We ran DFT-PBE on the (100) face of tetragonal LaCuOSe (P4/nmm) (slab thickness = 6.1 Å) and found that its calculated band gap is 0.99 eV. Experimentally, bulk LaCuOSe (ZrCuSiAs type, P4/nmm) has a band gap of 2.8 eV.
We ran DFT (r2SCAN) on MgZn2Si2GeP6 (Cm) and found that its calculated band gap is 0.00 eV.
When the (11-20) face of CuPt-ordered In0.5Ga0.5Sb (R3m) (slab thickness = 11.4 Å) is calculated with DFT (LDA), the calculated band gap is 0.42 eV. In the lab, bulk In0.5Ga0.5Sb (alloy, F-43m) shows a band gap of 0.34 eV.
When the (11-20) face of hexagonal intermetallic RuIr (P-6m2) (slab thickness = 6.8 Å) is calculated with DFT-PBEsol, the calculated band gap is 0.00 eV.
We ran rSCAN on α-PbO2-type GeO2 and found that its calculated band gap is 2.04 eV. In the lab, GeO2 (rutile, P42/mnm) shows an optical gap of 5.35 eV (direct-allowed transition).
We ran DFT-PBEsol on the (0001) face of C40 VSi2 (P6_222) (slab thickness = 10.6 Å) and found that its calculated band gap is 0.00 eV. Experimentally, bulk VSi2 (P6222) has a band gap of 0 eV (a metal, no gap).
When tetragonal ordered PtCd0.5Zn0.5 (P4/mmm) is calculated with DFT (LDA), the calculated band gap is 0.00 eV.
When the (100) face of tetragonal Na2CdSnTe4 (sodium cadmium tin telluride) (I-42m) (slab thickness = 8.2 Å) is calculated with HSE06@PBE, the calculated band gap is 1.74 eV.
When the (100) face of tetragonal intermetallic Zr2Au (I4/mmm) (slab thickness = 5.0 Å) is calculated with WC, the calculated band gap is 0.00 eV.
When a freestanding sheet of rhombohedral Bi2Te2S (R3m) (2-layer) is calculated with PBE+D3(BJ), the calculated band gap is 0.54 eV. Experiment gives bulk Bi2Te2S (R-3m) a band gap of 0.22 eV (polycrystal, from the Seebeck coefficient against temperature).
When the (100) face of tetragonal LaAgOS (P4/nmm) (slab thickness = 12.3 Å) is calculated with DFT-PBEsol, the calculated band gap is 1.21 eV.
We ran DFT-PBEsol on orthorhombic Co2ZrSi2 (cobalt zirconium silicide) (Fmmm) and found that its calculated band gap is 0.00 eV.